Calculated properties

| formula | space group | case | measured | functional | average volume per atom [Å^3/atom] |
|---|---|---|---|---|---|
| Hf2SiAsTe2 | P-4m2 | - | - | r²SCAN+rVV10 | 23 |
| monoclinic Sc(TeO3)F | P2_1/m | - | Sc(TeO3)F (Pnna): volume 14.60 Å³/atom (293 K, diffraction) | DFT-r2SCAN | 15 |
| orthorhombic inverse perovskite Ca3SiO | Pnma | - | volume 20.98 Å³/atom (diffraction) | DFT-HSE06 | 21 |
| hexagonal BN (boron nitride) | P6_3/mmc | - | volume 9.04 Å³/atom (diffraction) | r²SCAN+rVV10 | 9 |
| MgCdS2 | I-42d | - | - | r²SCAN+rVV10 | 24 |
| tetragonal Y5Ir3 | P4/ncc | - | - | DFT-r2SCAN | 24 |
| SmPd2Ga | Pnma | - | - | DFT-r2SCAN | 19 |
| orthorhombic CrB2 (chromium diboride) | Immm | treated as non-magnetic | CrB2 (P6/mmm): volume 7.82 Å³/atom (diffraction) | DFT-r2SCAN | 7 |
| triclinic CdBiSb | P1 | - | - | r²SCAN+rVV10 | 29 |
| orthorhombic ScBC | Cmcm | - | - | r²SCAN+rVV10 | 11 |
| 9R-barium manganite | - | - | volume 12.93 Å³/atom (diffraction) | DFT-HSE06 | 13 |
| tetragonal Ca2BeSi2O7 | P-42_1m | - | volume 11.50 Å³/atom (diffraction) | r²SCAN+rVV10 | 11 |
| InSnCl3 | R-3 | - | - | rev-vdW-DF2 | 31 |
| Ag16Ga7Al8SbS32 | I-4 | - | - | r²SCANh | 22 |
| YCuTe2 | P2/m | - | - | DFT-r2SCAN | 28 |
| rhombohedral Ge4TeSe3 | R3m | - | - | r²SCAN+rVV10 | 24 |